DFT results

Crystal; Space group; Theory; Remark; Result; lab value
KBe2(BO3)F2; R-3c; r2SCAN; -; "band gap pressure coefficient 218 meV/GPa; theoretical V(dE_g/dV) -6.06 eV; theoretical volume deformation potential of the minimum direct band gap -6.06 eV; K 27.7 GPa"; bulk modulus = 31 GPa (synchrotron powder XRD to 10.2 GPa)
HfTiMnCo; F-43m; r2SCAN; -; "color coordinate L* 78; a* 0.00; CIELAB yellow-blue coordinate b* -3; metric chroma C*_ab 3"; -
Sm3RuO7; Amm2; r2SCAN shifted to the HSE06 gap; 4f levels left out; "theoretical optical absorption onset relative to E_g 0.12 eV; lowest photon energy with direct absorption coefficient α_dir ≥ 10 μm⁻¹ 3.06 eV; direct absorption coefficient at 589 nm 0.00 per μm; photovoltaic efficiency limit of a 0.5 μm film from direct optical transitions 9.3 %"; -
CuMnNpS4; Imma; r2SCAN; -; atomic volume 20.6 Å³ per atom; -
LiAc2Pt4Si3; P-4m2; r2SCAN; -; "number of electrons in occupied 3p states per Si atom 2.8; normalized first moment of the occupied Si 3p projected density of states about E_F -3.69 eV"; -
CaPbTeO6; P312; r2SCAN; -; "number of electrons in occupied 5p states per Te atom 1.2; tellurium 5p band centre (filled states only, valence band top at zero) -4.79 eV; number of electrons in occupied 2p states per O atom 5.0; oxygen 2p band centre (filled states only, valence band top at zero) -1.93 eV"; -
Sc3In2; R-3m; r2SCAN; -; incompressibility 70 GPa; -
AuSn4P2; C2/m; r2SCAN+rVV10; -; incompressibility 61 GPa; -
NbVAl6; P4/mmm; r2SCAN; metallic, and in good metals electrons carry most of the heat; "K/G 1.19; longitudinal acoustic velocity 8.23 km s⁻¹; shear-wave speed c_s 5.18 km s⁻¹; mean acoustic wave velocity 5.70 km s⁻¹; Debye temperature (Θ_D) 687 K; minimal lattice thermal conductivity (k_min) 1.7 W/(m·K)"; -
NaTi5Se8; C2/m; r2SCAN; -; "average net Bader charge per Na atom 0.90 e; average net Bader charge per Ti atom 1.58 e; average net Bader charge per Se atom -1.10 e"; -
Mg4Pt2Ga3; C2/m; r2SCAN; -; "unscreened free-carrier plasma energy ħω_p 4.77 eV; smallest eigenvalue of the unscreened plasma frequency tensor 3.91 eV; energy of the lowest plasmon mode 14.74 eV; −ε_1/ε_2 at 633 nm 0.40; opaque-surface solar absorptance α_sol 35 %; visible light transmittance of a 10 nm film 24 %"; -
ScNi3P2; C2/m; r2SCAN; -; "color coordinate L* 75; a* 0.00; CIELAB yellow-blue coordinate b* 3; metric chroma C*_ab 3"; -
Sc3Co2RuSn3; P-62m; r2SCAN; -; "bare plasma frequency ω_pl 1.75 eV; RMS Fermi velocity 1.92 ×10⁵ m/s; ρ·λ 33.9 ×10⁻¹⁶ Ω m²; minimum plasma energy ħω_p 1.44 eV; maximum plasma frequency 1.88 eV; figure of merit ρλ along the optimal transport axis 30.2 ×10⁻¹⁶ Ω m²"; -
Mg2Rh5AlB2; P4/mbm; r2SCAN; -; "spectral reflectance R(λ) at 450 nm 46 %; spectral reflectance R(λ) at 550 nm 46 %; spectral reflectance R(λ) at 633 nm 49 %; spectral reflectance R(λ) at 650 nm 49 %"; -
TaNi2Te2S; P21/m; r2SCAN+rVV10; -; "shear modulus 23.2 GPa; E 58.3 GPa; ν 0.26; ρ_calc 7.66 g/cm^3; K 31.3 GPa; universal anisotropic index 5.3"; -
LaRhPdSbAs; P4/nmm; r2SCAN; -; "number of electrons in occupied 4d states per Pd atom 9.3; normalized first moment of the occupied Pd 4d projected density of states about E_F -3.10 eV; number of electrons in occupied 5s states per Sb atom 1.5; normalized first moment of the occupied Sb 5s projected density of states about E_F -10.24 eV; number of electrons in occupied 5p states per Sb atom 3.2; normalized first moment of the occupied Sb 5p projected density of states about E_F -4.12 eV"; -